Computed values

LaBiO$_{2}$Te [No. 63] was studied in r2SCAN+rVV10, where its static k value equals 34.6. Within DFT-HSE06, KLaO$_{2}$ [No. 166] is found to have a static k value of 18.5. Within DFT-r2SCAN, InTiNbO$_{6}$ [No. 77] is found to have a static k value of 37.8. Within r2SCAN+rVV10, sodium cadmium phosphate [No. 62] is found to have a static k value of 6.6. Within DFT-r2SCAN, potassium iodate [No. 1] is found to have a static k value of 7.5. Experiment gives KIO3 (monoclinic, P21/m) a static permittivity of 16.9 (at 2 MHz). IrBrCl$_{2}$ [No. 12] was studied in r2SCAN+rVV10, where its static k value equals 5.4. CsSbO(OH)$_{4}$ [No. 2] was studied in DFT-HSE06, where its static k value equals 6.6. Within r2SCAN+rVV10, K$_{3}$Au$_{3}$As$_{2}$ [No. 166] is found to have a static k value of 14.1. Within r2SCAN+rVV10, In$_{3}$Sn$_{4}$P$_{3}$S$_{4}$ [No. 1] is found to have a static k value of 24.9. Within DFT-HSE06, Li$_{4}$TeO$_{5}$ [No. 2] is found to have a static k value of 18.1. Within DFT-r2SCAN, ZrVO$_{3}$(PO$_{4}$) [No. 198] is found to have a static k value of 11.3. Ba$_{2}$ZnMoO$_{6}$ [No. 225] was studied in DFT-r2SCAN, where its static k value equals 38.6. HgSbAsS$_{4}$ [No. 1] was studied in r2SCAN+rVV10, where its static k value equals 16.1. bismuth selenochloride [No. 12] was studied in r2SCAN+D4, where its static k value equals 28.5. AgScSe$_{2}$ [No. 166] was studied in r2SCAN+rVV10, where its static k value equals 24.9. Within DFT-r2SCAN, Be$_{2}$ThB$_{2}$O$_{7}$ [No. 31] is found to have a static k value of 22.7. Within DFT-r2SCAN, Rb$_{2}$CuScBr$_{6}$ [No. 225] is found to have a static k value of 17.1. cesium lead iodide [No. 194] was studied in r2SCAN+rVV10, where its static k value equals 19.7. thorium dioxide [No. 62] was studied in DFT-r2SCAN, where its static k value equals 36.0. When ThO2 (Fm-3m) is measured, the static permittivity is 18.9 (low-frequency dielectric measurement). SrHg(SCN)4 [I222] was studied in DFT-r2SCAN, where its static k value equals 6.9. Within r2SCAN+D4, Bi(TeO$_{3}$)F [No. 14] is found to have a static k value of 24.8. Nd$_{2}$Ti$_{3}$O$_{9}$ [No. 12] was studied in DFT-PBEsol, where its static k value equals 67.3. Within r2SCAN+D4, Lu2S2BrCl [Pmm2] is found to have a static k value of 9.6. Within DFT-r2SCAN, ScAl$_{2}$O$_{3}$N [No. 160] is found to have a static k value of 13.7. Within DFT-r2SCAN, NaCuThTeS$_{2}$ [No. 63] is found to have a static k value of 13.2. Within r2SCAN+rVV10, Hf$_{3}$Cl$_{10}$ [No. 12] is found to have a static k value of 8.3. GaBr$_{2}$O$_{4}$(ClO$_{2}$) [No. 1] was studied in DFT-r2SCAN, where its static k value equals 5.3. Sr2AsI [R-3m] was studied in r2SCAN+rVV10, where its static k value equals 10.3. LiGeBO4 [I-4] was studied in r2SCAN+rVV10, where its static k value equals 6.2. Experiment gives it a static permittivity of 6.28 (polycrystal, 97% dense, Hakki-Coleman microwave resonator). LuPaO4 [I41/amd] was studied in DFT-r2SCAN, where its static k value equals 22.5. BiGaO$_{3}$ [No. 8] was studied in DFT-r2SCAN, where its static k value equals 35.7. Within r2SCAN+rVV10, PbGeS3 [P21] is found to have a static k value of 20.9.